Calculated properties

Task: estimate the PBE result for HoNiSb [F-43m].
Answer: lattice constant a 6.336 Å
In the lab, it shows a = 6.262 Å (MgAgAs type (half-Heusler)).

Task: estimate the r2SCAN result for K2AgIn3Se6 [C2/c].
Answer: lattice constant a 11.778 Å, lattice constant b 11.764 Å, lattice constant c 21.461 Å and cell angle β 98.11 degrees

Task: estimate the AM05 result for Rb(H2SeO3)(HSeO3) [P212121].
Answer: lattice constant a 6.046 Å, lattice constant b 6.464 Å and lattice constant c 18.186 Å
As measured, it has a = 5.899, b = 6.243, c = 17.909 Å (diffraction, on the paper's own axes).

Task: estimate the HSE06+D3 result for ThSi2-type barium digermanide.
Answer: lattice constant a 4.700 Å and lattice constant c 14.405 Å
Measurements on it find a = 4.755, c = 14.731 Å (diffraction).

Task: estimate the PBE+D3 result for NiSO4 (nickel(II) sulfate) [Cmcm] (remark: D3 may have made this false).
Answer: lattice constant a 5.194 Å, lattice constant b 7.882 Å and lattice constant c 6.313 Å
Measurements on NiSO4 (Cmcm) find a = 5.155, b = 7.842, c = 6.338 Å (diffraction, on the paper's own axes).

Task: estimate the MS2 result for Li2In2SiS6 [Cc].
Answer: lattice constant a 12.142 Å, lattice constant b 7.051 Å, lattice constant c 12.101 Å and cell angle β 109.94 degrees
In experiments on it, a = 12.074, b = 7.022, c = 12.08 Å (single crystal, 296 K, single-crystal diffraction, on the paper's own axes).

Q: What does PBEsol give for KPb2Cl5 (potassium lead chloride) [P21/c] (remark: it relaxed far from the starting structure)?
A: The lattice constant a is 8.773 Å, the lattice constant b is 7.854 Å, the lattice constant c is 12.451 Å and the cell angle β is 89.96 degrees.

Q: What does HSEsol give for MgBr2 (magnesium bromide) [P-3m1]?
A: The lattice constant a is 3.820 Å and the lattice constant c is 6.596 Å.
In the lab, MgBr2 (P-3m1) shows a = 3.81, c = 6.26 Å (CdI2 type).

Q: What does HSE06+D3 give for hexagonal Mn5Si3 [P63/mcm]?
A: The lattice constant a is 6.983 Å and the lattice constant c is 4.837 Å.
Experiment gives it a = 6.912, c = 4.812 Å.

Task: estimate the PBE result for MgCu2-type CePt2.
Answer: lattice constant a 7.770 Å
Experimentally, it has a = 7.723 Å (C15 Cu2Mg type).

Task: estimate the BLYP result for KH3Se2O6 [Pbcn].
Answer: lattice constant a 16.849 Å, lattice constant b 6.712 Å and lattice constant c 6.738 Å

Q: What does optB86b-vdW give for CaC2 (calcium carbide) [I4/mmm]?
A: The lattice constant a is 3.835 Å and the lattice constant c is 6.367 Å.
When it is measured, a = 3.88, c = 6.38 Å (C11).